## BaCuTeF [P4/nmm], hole transport
HSE06 with spin–orbit coupling results
maximum power factor per unit relaxation time (PF/τ) for Seebeck magnitudes ≥ 100 μV/K at 600 K: 11 ×10¹⁰ W/(m K² s)
maximum power factor per unit relaxation time (PF/τ) for Seebeck magnitudes ≥ 100 μV/K at 900 K: 23 ×10¹⁰ W/(m K² s)

## A-type yttrium sesquioxide [P-3m1]
DFT (r2SCAN) results
highest polar LO phonon frequency: 649 cm⁻¹

## Mo3Se2S4 [P-6m2]
r2SCAN+rVV10 results
average volume per atom: 19 Å³ per atom

## MoF3 [R-3c], at 300 K
r2SCAN+U results
third- to second-order force ratio F_3/F_2 in percent at classical thermal displacements: 20
% of heat-carrying phonon scattering from 4ph processes: 11
percentage contribution of tunneling to thermal conductivity: 4

## Lu3TaO7 [C2221]
hybrid DFT (HSE06) results
ε_∞: 4.01
refractive index: 2.00
birefringence: 0.047
normal-incidence reflectivity from ε_∞: 0.111
electronic polarizability: 16.8 Å³ per formula unit

## Ni3Si (trinickel silicide) [Pm-3m]
DFT (r2SCAN) results
plasma frequency ω_p: 2.0 eV
root mean square electron velocity on the Fermi surface: 0.16 ×10⁶ m/s
electron–phonon coupling-weighted log-average phonon energy ħω_log: 19 meV
λ-weighted rms phonon frequency √⟨ω²⟩: 25 meV
product λ⟨ω²⟩ of electron-phonon coupling strength and mean-square phonon energy: 78 meV²
λ-weighted median phonon energy: 21 meV

## CuRhSnSe4 [Imma], T/K = 300
DFT (r2SCAN) results
lattice contribution to the thermal conductivity parallel to a: 4.5 W/(m K)
lattice contribution to the b-axis thermal conductivity: 5.2 W/(m K)
lattice thermal conductivity κ_l in the c direction: 4.7 W/(m K)

## Ho2CuB4O10 [P21/c], at 600 K
DFT (r2SCAN) results
median free path of the heat carriers: 25 nm
median velocity of the phonons responsible for heat conduction: 3.4 km/s
median heat-carrier lifetime: 7.8 ps

## NiAlCrO4 [P41], at 600 K
r2SCAN+U results
lattice thermal conductivity along the a axis within a single 100 nm grain: 3.9 W/(m K)
lattice thermal conductivity along the b axis within a single 100 nm grain: 3.9 W/(m K)
c-axis lattice thermal conductivity of a single 100 nm grain: 4.4 W/(m K)

## chalcopyrite lithium gallium ditelluride
r2SCAN with spin–orbit coupling results
a-axis Seebeck coefficient α_a (undoped, T = 900 K): 98 μV/K
undoped c-axis Seebeck coefficient at 900 K: 350 μV/K

## AgAlSe2 (silver aluminium diselenide) [P-4m2]
r2SCAN+rVV10 results
remark: without LO-TO splitting
highest phonon wavenumber at q = 0 (without LO–TO splitting): 399 cm⁻¹

## NaTiSi2O6 [P-1], at 600 K
r2SCAN+U results
third- to second-order force ratio F_3/F_2 in percent at classical thermal displacements: 20
% of heat-carrying phonon scattering from 4ph processes: 14
percentage contribution of tunneling to thermal conductivity: 27

## Ca2Bi2O2Se3 [C2/m], electrons
HSE06 with spin–orbit coupling results
absolute Seebeck coefficient S(T = 600 K) at doping level N = 1e+18 cm⁻³: -651 μV/K
absolute Seebeck coefficient S(T = 600 K) at doping level N = 1e+19 cm⁻³: -454 μV/K
absolute Seebeck coefficient S(T = 600 K) at doping level N = 1e+20 cm⁻³: -264 μV/K
absolute Seebeck coefficient S(T = 600 K) at doping level N = 1e+21 cm⁻³: -102 μV/K

## Ba4Ti3O10 [Fmm2], hole transport
r2SCAN with spin–orbit coupling results
absolute Seebeck coefficient S(T = 600 K) at doping level N = 1e+18 cm⁻³: 814 μV/K
absolute Seebeck coefficient S(T = 600 K) at doping level N = 1e+19 cm⁻³: 616 μV/K
absolute Seebeck coefficient S(T = 600 K) at doping level N = 1e+20 cm⁻³: 417 μV/K
absolute Seebeck coefficient S(T = 600 K) at doping level N = 1e+21 cm⁻³: 215 μV/K

## ordered Mg0.5Zn0.5Se [Pna21], T/K = 300
r2SCAN+rVV10 results
cutoff frequency for 50% of the phonon heat transport in 100 nm grains: 56 cm⁻¹
cutoff frequency for 90% of the phonon heat transport in 100 nm grains: 111 cm⁻¹

## GeSb2Se4 [R-3m], hole transport
r2SCAN with spin–orbit coupling results
remark: The undoped crystal's own electrons and holes change the coefficient by 10 μV/K or more up to 10¹⁹ per cm³ at 600 K and up to 10¹⁹ at 900 K, and the second set's often at heavier doping and lower temperature too. Those values hang on the gap, and on giving electrons and holes the same relaxation time. r2SCAN usually makes a gap too narrow. HSE06 gives these bands a gap of 0.30 eV
absolute Seebeck coefficient S(T = 900 K) at doping level N = 1e+18 cm⁻³: 54 μV/K
absolute Seebeck coefficient S(T = 900 K) at doping level N = 1e+19 cm⁻³: 207 μV/K
absolute Seebeck coefficient S(T = 900 K) at doping level N = 1e+20 cm⁻³: 253 μV/K
absolute Seebeck coefficient S(T = 900 K) at doping level N = 1e+21 cm⁻³: 111 μV/K

## ZnMnTi2O6 [R3]
r2SCAN+U results
net magnetic moment μ: 0.0 μB/atom

## BaAg2GeSeS3 [P1]
HSE06 with spin–orbit coupling results
undoped thermopower S at 900 K with relaxation time inversely proportional to the DOS: -137 μV/K

## C13H14Cl2CoN2 [Imm2]
r2SCAN+rVV10 and HSE06 results
remark: signs depend on the cell's orientation
piezoelectric coefficient d15: 2.0 pC/N
piezoelectric coefficient d24: 9.6 pC/N
piezoelectric coefficient d31: 1.2 pC/N
piezoelectric coefficient d32: -1.6 pC/N
piezoelectric coefficient d33: 5.3 pC/N

## ordered Hg0.5Zn0.5Se [I-42d], hole transport
r2SCAN with spin–orbit coupling results
remark: The undoped crystal's own electrons and holes change the coefficient by 10 μV/K or more up to 10¹⁸ per cm³ at 600 K and up to 10¹⁹ at 900 K, and the second set's often at heavier doping and lower temperature too. Those values, of which some even have their sign reversed, hang on the gap, and on giving electrons and holes the same relaxation time. r2SCAN usually makes a gap too narrow. HSE06 gives these bands a gap of 0.92 eV
absolute Seebeck coefficient S(T = 600 K) at doping level N = 1e+18 cm⁻³: 339 μV/K
absolute Seebeck coefficient S(T = 600 K) at doping level N = 1e+19 cm⁻³: 397 μV/K
absolute Seebeck coefficient S(T = 600 K) at doping level N = 1e+20 cm⁻³: 216 μV/K
absolute Seebeck coefficient S(T = 600 K) at doping level N = 1e+21 cm⁻³: 94 μV/K

## Mg5NiO6 [C2/m]
r2SCAN+U results
specific isochoric heat capacity c_v at T = 298 K: 0.806 J/g·K

## VO2 (vanadium(IV) oxide) [Pnma]
r2SCAN+U and HSE06 results
ε_∞: 4.11
ionic dielectric constant ε_ion: 3.16
refractive index: 2.03
birefringence: 0.145
normal-incidence reflectivity from ε_∞: 0.115
electronic polarizability: 5.54 Å³ per formula unit
experiment: VO2 (P21/c): electronic permittivity 12 (295 K, infrared micro-transmission), refractive index 2.59

## GeRuSe [Pmn21]
HSE06 with spin–orbit coupling results
a-axis Seebeck coefficient α_a (undoped, T = 600 K): -399 μV/K
a-axis Seebeck coefficient α_a (undoped, T = 900 K): -296 μV/K
thermopower S (undoped, b direction, 600 K): -222 μV/K
thermopower S (undoped, b direction, 900 K): -221 μV/K
undoped c-axis Seebeck coefficient at 600 K: 726 μV/K
undoped c-axis Seebeck coefficient at 900 K: 521 μV/K

## KBaMnO4 [Pnma]
r2SCAN+U results
single-axis rms displacement u_rms (K, 298 K): 0.140 Å
single-axis rms displacement u_rms (Ba, 298 K): 0.100 Å
single-axis rms displacement u_rms (Mn, 298 K): 0.087 Å
single-axis rms displacement u_rms (O, 298 K): 0.133 Å